La2Rh3Ge5 (Ibam): theory against experiment

### Band gap
| source | value | notes |
|---|---|---|
| r²SCAN | 0.00 eV | calculated |
| lab | 0 eV | a metal, no gap |